Computed values

Within GGA-PBEsol, the (11-20) surface of Al4N3P in P3m1 (8.2 Å film) is found to have an ionisation energy of 4.50 eV.

Within GGA-PBE, an InAlAsSb(11-20) slab in #160 (6.6 Å thick film) is found to have an ionisation energy of 4.95 eV.

Within r2SCAN+D4, a GaAl2Bi3(010) slab in #44 (20.2 Å thick film) is found to have an ionisation energy of 4.35 eV.

A sheet of Ga2TeSe in #164 (2 monolayers) was studied in PBE0@PBE, where its ionisation energy equals 6.06 eV.

a Sc3Al2N5(110) slab in #139 (6.5 Å thick film) was studied in GGA-PBEsol, where its ionisation energy equals 3.67 eV.

The (11-20) surface of Ga2AlP3 in P3m1 (7.7 Å film) was studied in HSE06@PBE, where its ionisation energy equals 5.97 eV.

Within r²SCAN, a SrZn2Sb2(11-20) slab in #164 (9.0 Å thick film) is found to have an ionisation energy of 3.91 eV.

A sheet of indium monobromide in #63 (1 monolayer) was studied in HSE06@PBE, where its ionisation energy equals 5.50 eV.

A sheet of GeAsSe in #52 (2 monolayers) was studied in PBE+D3(BJ), where its ionisation energy equals 5.57 eV.

A sheet of InGaSSe in Cm (1 layer) was studied in PBE+D3(BJ) (remark: doubtful), where its ionisation energy equals 6.03 eV.

a NaInS2(11-20) slab in #166 (3.8 Å thick film) was studied in HSE06@PBE, where its ionisation energy equals 6.50 eV.

The (100) surface of SnSi2Ge3 in I-4m2 (8.1 Å film, hydrogen-capped) was studied in HSE06@PBE, where its ionisation energy equals 4.66 eV.

The (100) surface of Li3PS2Se2 in P-421m (9.2 Å film) was studied in r²SCAN, where its ionisation energy equals 6.23 eV.

A (001) film of strontium monosulfide (roughly 12 angstroms thick) was studied in revPBE, where its ionisation energy equals 4.46 eV.

a lithium calcium orthosilicate(100) slab in #121 (7.6 Å thick film) was studied in GGA-PBEsol, where its ionisation energy equals 6.95 eV.

a caesium triiodide(001) slab in #62 (10.1 Å thick film) was studied in GGA-PBEsol, where its ionisation energy equals 5.92 eV.

a HInO2(100) slab in #31 (6.7 Å thick film) was studied in PBE+D4, where its ionisation energy equals 6.67 eV.

Within LDA, a sheet of MoSeS in C2/m (1 layer) is found to have an ionisation energy of 5.85 eV.

an orthorhombic silver indium disulfide(010) slab (8.2 Å thick film) was studied in GGA-PBEsol, where its ionisation energy equals 5.86 eV.

The (100) surface of KNaSe in Pnma (8.1 Å film) was studied in WC, where its ionisation energy equals 3.44 eV.

The (010) surface of SnSiO4 in Cmmm (13.0 Å film) was studied in RPBE, where its ionisation energy equals 7.13 eV.

A sheet of MoPtS3Se in #6 (2 monolayers) was studied in rVV10 (remark: doubtful), where its ionisation energy equals 5.72 eV.

a chalcopyrite copper indium ditelluride(110) slab (8.9 Å thick film) was studied in PBEsol+D3, where its ionisation energy equals 4.65 eV.

A sheet of GeBi2Te4 in #166 (2 monolayers) was studied in LDA, where its ionisation energy equals 5.03 eV.

A sheet of diboron trioxide in #167 (4 monolayers) was studied in LDA, where its ionisation energy equals 7.45 eV.

Measurements on the (110) surface of GaAs (F-43m) find an ionisation energy of 5.56 eV ((110) face). a zinc-blende gallium monoarsenide(110) slab in #216 (8.0 Å thick film) was studied in HSE, where its ionisation energy equals 5.36 eV.

a GaInSb2(11-20) slab in #156 (9.1 Å thick film) was studied in GGA-PBE, where its ionisation energy equals 4.76 eV.

Within revTPSS, a ScGaN2(010) slab in #59 (9.0 Å thick film) is found to have an ionisation energy of 4.12 eV.

Within GGA-PBEsol, a sheet of BiSbSeTe2 (remark: doubtful) is found to have an ionisation energy of 5.73 eV.

an InGaAlP3(110) slab in #20 (15.9 Å thick film) was studied in GGA-PBE, where its ionisation energy equals 5.22 eV.

Within LDA, a sheet of WTe2 (under +1% of biaxial strain in its plane) is found to have an ionisation energy of 4.95 eV.

Within r²SCAN, an InAlSb2(11-20) slab in #156 (6.7 Å thick film) is found to have an ionisation energy of 5.19 eV.